First-principles data

- MgZnO₂ in R3m, +1% biaxial strain in the (0001) plane: PBE strain energy 1.705 meV/atom, avg. in-plane stress (+ = tension) 2.401 GPa
- MnPtNi₆ in P4/mmm: PBEsol density of electronic states g(E) within roughly 0.2 eV on either side of the Fermi level 1.541 states/eV per atom, DOS spin polarization near EF -35.42 %, highest spin moment of any atom 3.101 μ_B
- In₄PAs₃ in P-43m, +1.6% uniaxial strain along [111]: PET-OMAD-S (machine-learned potential) lowest q = 0 optical phonon frequency ν_opt (minus sign if imaginary) 52.15 cm^-1
- TlGaBiI in P6₃mc: PBE calculated density 6.444 g/cm³, mean nearest-neighbour distance 2.904 Å, lattice constant a 5.234 Å, lattice constant c 13.25 Å, mean distance d_avg of the 4 nearest atoms from the Tl site 3.083 Å
- MnSbS₃ in R-3, -2.4% biaxial strain in the (0001) plane, other dimensions held: vdW-DF-C09 (remark: doubtful: the gap is so narrow that the bands may be inverted) electron effective mass m* 0.75 mₑ
- TaMoC₂ in R-3m, +1.2% biaxial strain in the (10-10) plane: PET-OMat-S (machine-learned potential) strain energy 5.239 meV/atom, avg. in-plane stress (+ = tension) 6.436 GPa
- Cs₂InBiBrCl₅ in I4mm: PET-OMat-S (machine-learned potential) ΔEf -1.55 eV/atom
- AlB2-type CrB2 in P6/mmm, at 4 GPa: PBEsol total magnetic moment per atom 0.28 μ_B/atom
- MnP-type NiSi in Pnma, at 20 GPa: PET-OMAD-S (machine-learned potential) lowest q = 0 optical phonon frequency ν_opt (minus sign if imaginary) 186.8 cm^-1
- Ba2CaZr3O9 in Cmmm: LDA electron effective mass m* 0.48 mₑ
- Na₄Au₂SbAs in Amm2, -0.75% biaxial strain in the (100) plane: PBEsol calculated minimum direct band gap 0.281 eV
- rhombohedral elemental bismuth, at 4.5 GPa: PBE (remark: without LO-TO splitting) highest-frequency Γ mode without LO–TO splitting 97 cm^-1 [experiment: Bi (rhombohedral, R-3m) at ambient pressure: highest zone-centre phonon = 90 cm⁻¹ (single crystal, 300 K, Raman scattering)]
- CoCuZnAl in P4mm, at 8 GPa: RPBE calculated band gap 0.00 eV
- MgCuO2 in P4mm: r2SCAN density of electronic states g(E) within roughly 0.2 eV on either side of the Fermi level 0.175 states/eV per atom, mean magnitude of the group velocity on the Fermi surface 6.543 10⁵ m/s
- Ge₅SSeTe₃ in Cm: r2SCAN electron effective mass m* 0.21 mₑ
- WMoSe₄, two-dimensional (2D) nanosheet, +1.2% biaxial strain in its plane: PBEsol valence band maximum below the vacuum level 5.31 eV
- HfTiO4 in Pmmm, -1.5% uniaxial strain along [010]: rSCAN calculated minimum direct band gap 2.275 eV
- YGa3 in Pm-3m: PBE bulk modulus B 66 GPa
- WRuIr₂ in Pmm2, +1% uniaxial strain along [001]: PBEsol maximum first-shell Ir–neighbour separation r_max 2.830 Å, strain averaged over the two transverse directions -0.230 %
- CdTeMoO₆ in P-42₁m: PBE+D3(BJ) mean atomic volume 14.2 Å³ per atom [experiment: volume = 14.05 Å³/atom (diffraction)]
- TaNi₂ in I4/mmm, +1.5% biaxial strain in the (100) plane: EAM (force field) strain energy -0.782 meV/atom, avg. in-plane stress (+ = tension) -0.492 GPa
- MnFePtCo in Pmmm: SevenNet-l3i5 (machine-learned potential) mean atomic volume 12.5 Å³ per atom
- vanadium(IV) telluride (VTe₂), two-dimensional (2D) nanosheet, on the lattice of MoTe2: PBEsol mean nearest-neighbour distance 2.675 Å, geometric thickness (center to center of the outermost atoms) 3.517 Å, mean distance d_avg of the 6 nearest atoms from the V site 2.675 Å
- HfSnO₄ in P2/c: PBEsol mean distance d_avg of the 6 nearest atoms from the Sn site 2.076 Å
- La₃AgGeS₇ in P6₃: HSE06@PBE calculated band gap 3.41 eV [experiment: band gap = 2.5 eV (hexagonal)]
- Mg₅Zn₃Se₆Te₂ in P1, P1 order with 58% unlike pairs: LDA lattice constant a 7.953 Å, cell parameter along the b axis 7.967 Å, lattice constant c 8.335 Å, calculated density 4.261 g/cm³, mean nearest-neighbour distance 2.485 Å
- hcp K in P63/mmc: r2SCAN (remark: doubtful: it includes the strain energy of another functional's geometry) total energy with respect to the body-centered cubic phase -6.52 meV/atom
- Bi₂Sb₄Se₆Te₃, two-dimensional (2D) nanosheet, -1.2% biaxial strain in its plane: HSE06@PBE valence band maximum below the vacuum level 5.79 eV
- Sn₂BiTaO₆ in Pmm2: PBE (remark: doubtful) electron effective mass m* 0.65 mₑ
- B₂NP in P3m1, -1% biaxial strain in the (11-20) plane: LDA (remark: without LO-TO splitting) highest-frequency Γ mode without LO–TO splitting 1007 cm^-1
- Pd₃Al in Pm-3m, on the lattice of Ni3Al: PBEsol lowest q = 0 optical phonon frequency ν_opt (minus sign if imaginary) 223.8 cm^-1
- Y2O3 in P-421c, +2.4% biaxial strain in the (110) plane, other dimensions held: TPSS electron effective mass m* 0.52 mₑ